First-principles data

HSE06+D3 gives MgZn3Te4 (I-42m) a calculated VBM–CBM gap of 2.59 eV. Experimentally, MgZn3Te4 (alloy, F-43m) has a band gap of 2.4 eV (UV-vis-NIR transmittance). r2SCAN+rVV10 predicts that Ga2Se5 (C2/m) has an interlayer slip barrier per unit area of 1.47 meV Å⁻² and an energy barrier for interlayer sliding at the more resistant gap if two exist of 1.47 meV Å⁻². the study of a defect (r2SCAN, against HSE06's band edges) predicts that interstitial Zn in Y3AlO6 (Cmc21) has an E_form (mid-gap Fermi level, growth conditions favoring the defect) of 3.23 eV and an interstitial E_f at E_F = E_g/2 (elemental chemical potential) of 3.23 eV. DFT (r2SCAN) predicts that Ti3Ta2C4 (#164) has a formation energy from the elements of -0.91 eV per atom. DFT (r2SCAN) predicts that the (101) surface of LiMg2Ag2 (#63) has a WF of 3.38 eV. DFT (r2SCAN) gives Re2Si (#139) a formation energy from the elements of -0.23 eV per atom. hybrid DFT (HSE06) gives a neutral selenium-site vacancy in Mg2Cd3Se5 (#119) (Se-rich regime) an E_f of 3.14 eV. DFT (r2SCAN) predicts that sillenite Bi12GeO20 has an E_f(V_O) at the surface of 2.98 eV. B3LYP gives Cu8Al7TiO16 (#166) (remark: the magnetic order is undecided) a maximum on-site magnetic moment of 0.69 μ_B, a saturation magnetization of 0.00 T and an energy of the lowest non-ferromagnetic order relative to the ferromagnetic state of -3 meV per magnetic atom. DFT (r2SCAN) predicts that the (31-1) surface of Hf4BN2 (C2/m) (remark: on (31−1), with the saddle 0.40 eV below the gas) has an activation barrier E_a for dissociative adsorption of NH3(g) calculated with the r2SCAN functional of 0.00 eV. GIPAW in r2SCAN-L, on the structure from r2SCAN gives Mg3InGaO6 (#160) (element: Ga) a ⟨δ_iso(⁷¹Ga)⟩ of 158 ppm and a maximum ⁷¹Ga magnetic shielding span Ω of 55 ppm. DFT (r2SCAN) predicts that Ga4SiS4 (#205) has a volume per atom of 20.9 Å3/atom.